Simulation summary

Q: What does DFT-r2SCAN give for NbGeAs (P4/nmm)?
A: The ΔE_f is -0.5 eV/atom.

Q: What does r2SCAN+U give for calcite-type MnCO3?
A: The ΔE_f is -1.9 eV/atom.
Experiment gives it a formation enthalpy of -895 kJ/mol (MgCO3 type, 298 K).

Q: What does r2SCAN+rVV10 give for Pr2B4O8ICl (P1)?
A: The ΔE_f is -2.8 eV/atom.

Q: What does DFT-r2SCAN give for InRuCa3P4 (P-4m2)?
A: The ΔE_f is -0.9 eV/atom.

Task: estimate the DFT-r2SCAN result for Nb7S8 (P3m1).
Answer: ΔE_f -1.2 eV/atom

Q: What does DFT-r2SCAN give for Zn3Mn2V5 (P4/nmm)?
A: The ΔE_f is -0.1 eV/atom.

Q: What does DFT-r2SCAN give for AlNi2Sc (P63/mmc)?
A: The ΔE_f is -0.6 eV/atom.

Q: What does DFT-r2SCAN give for MgSiO3 (P63/mmc)?
A: The ΔE_f is -2.8 eV/atom.
In the lab, MgSiO3 (enstatite, Pbca) shows a formation enthalpy of -1549 kJ/mol, or -3.2109 eV/atom (298 K).

Task: estimate the r2SCAN+rVV10 result for LaCu3Sb2 (C2/m).
Answer: ΔE_f -0.5 eV/atom

Task: estimate the r2SCAN+rVV10 result for TiGa2S5 (P-3m1).
Answer: ΔE_f -1.0 eV/atom

Task: estimate the r2SCAN+rVV10 result for PtSi2P4 (P3).
Answer: ΔE_f -0.4 eV/atom

Task: estimate the DFT-r2SCAN result for MgF2 (Cmce).
Answer: ΔE_f -3.7 eV/atom
Measurements on MgF2 (P42/mnm) find a formation enthalpy of -1124 kJ/mol, or -3.883 eV/atom (quoted CODATA key value).

Q: What does DFT-r2SCAN give for ZnVZr (P-4m2)?
A: The ΔE_f is -0.2 eV/atom.

Task: estimate the DFT-r2SCAN result for FeCrGe (F-43m).
Answer: ΔE_f 0.1 eV/atom

Q: What does DFT-r2SCAN give for Ba2CrS4 (Pnma)?
A: The ΔE_f is -1.8 eV/atom.

Q: What does r2SCAN+U+rVV10 give for TiCF7 (P1)?
A: The ΔE_f is -2.8 eV/atom.

Task: estimate the DFT-r2SCAN result for Nb2RuBa2KO9 (P2/m).
Answer: ΔE_f -2.7 eV/atom

Task: estimate the DFT-r2SCAN result for Fe5MnB3 (I4/mcm).
Answer: ΔE_f 0.0 eV/atom

Q: What does r2SCAN+rVV10 give for Pd3CoMoP5 (P2)?
A: The ΔE_f is -0.5 eV/atom.

Q: What does r2SCAN+rVV10 give for SnAlO2 (I4/mmm)?
A: The ΔE_f is -2.1 eV/atom.

Task: estimate the DFT-r2SCAN result for Mg3NF3 (Pm-3m).
Answer: ΔE_f -2.8 eV/atom

Q: What does r2SCAN+rVV10 give for NbBiSbSe6 (C2)?
A: The ΔE_f is -0.5 eV/atom.

Q: What does r2SCAN+rVV10 give for KP3I4 (P21/c)?
A: The ΔE_f is -0.4 eV/atom.

Task: estimate the DFT-r2SCAN result for HfMoSb (I4/mmm).
Answer: ΔE_f -0.4 eV/atom